Ag4CuAl3 (No. 10) / r²SCAN / electronic density of states near the Fermi level (within about 0.2 eV): 0.255 states/eV per atom / modulus of elasticity (Hill average): 98.79 GPa
Sc4SnSe3 (Cmmm) / MVS / electronic density of states near the Fermi level (within about 0.2 eV): 0.438 states/eV per atom
Nb5C4N (No. 166), at 2.5 GPa / AM05 / electronic density of states near the Fermi level (within about 0.2 eV): 0.383 states/eV per atom
CuCoCl3 (No. 36) / rev-vdW-DF2 / electronic density of states near the Fermi level (within about 0.2 eV): 0.285 states/eV per atom / spin polarisation in the vicinity of the Fermi level: -93.04 % / largest local spin magnetic moment μ_spin: 2.336 Bohr magnetons
Ti5In2 (C2/m), -3% uniaxial strain along [001] / vdW-DF-C09 / electronic density of states near the Fermi level (within about 0.2 eV): 1.073 states/eV per atom
Mg3Al (I4/mmm) / r²SCAN / electronic density of states near the Fermi level (within about 0.2 eV): 0.383 states/eV per atom / average Fermi velocity: 10.53 10⁵ m/s
YAg2Ga2 (No. 139) / GGA-PBEsol / electronic density of states near the Fermi level (within about 0.2 eV): 0.527 states/eV per atom / shear modulus (VRH average): 29.02 GPa / modulus of elasticity (Hill average): 79.02 GPa / C11: 115.4 GPa / C12: 75.54 GPa / C13: 86.54 GPa
ScAuAg (No. 107) / HSE06 / electronic density of states near the Fermi level (within about 0.2 eV): 0.290 states/eV per atom / average Fermi velocity: 6.720 10⁵ m/s / shear modulus (VRH average): 49.30 GPa / modulus of elasticity (Hill average): 128.6 GPa / C11: 140.1 GPa / C12: 103.6 GPa
Ir3Cu (No. 139) / rMS-RPBEl / electronic density of states near the Fermi level (within about 0.2 eV): 0.946 states/eV per atom / average Fermi velocity: 4.120 10⁵ m/s
CuNi2VS4 (No. 111) / r²SCAN (remark: doubtful: the average over energy may be far from the value at the Fermi level itself, and can even change the other way) / electronic density of states near the Fermi level (within about 0.2 eV): 0.550 states/eV per atom
Ta3B4 (No. 71), +1.5% shear strain between [100] and [001] / MS0 / electronic density of states near the Fermi level (within about 0.2 eV): 0.261 states/eV per atom
Zr4NiIrGe2Si2 (No. 8) / r²SCAN / electronic density of states near the Fermi level (within about 0.2 eV): 0.474 states/eV per atom
Y2AgGe6 (No. 38), on the lattice of Y2CuGe6 / GGA-PBEsol (remark: doubtful: the k-mesh, or the interpolation on it, may be too coarse) / electronic density of states near the Fermi level (within about 0.2 eV): 0.247 states/eV per atom
L10 CoPt (P4/mmm), +4.5% biaxial strain in the (001) plane / OFR2 / electronic density of states near the Fermi level (within about 0.2 eV): 1.111 states/eV per atom / average Fermi velocity: 3.483 10⁵ m/s / spin polarisation in the vicinity of the Fermi level: -68.91 % / largest local spin magnetic moment μ_spin: 1.980 Bohr magnetons / strain energy: 51.89 meV/atom / mean in-plane stress (negative in compression): 12.50 GPa; vs measured: CoPt (P4/mmm): ordered moment = 1.7 μB (for Co, on a powder)
VMnFeSn (No. 216) / WC / electronic density of states near the Fermi level (within about 0.2 eV): 0.247 states/eV per atom / average Fermi velocity: 2.259 10⁵ m/s
Ca3PtCu (No. 11) / v2-sregTM / electronic density of states near the Fermi level (within about 0.2 eV): 0.439 states/eV per atom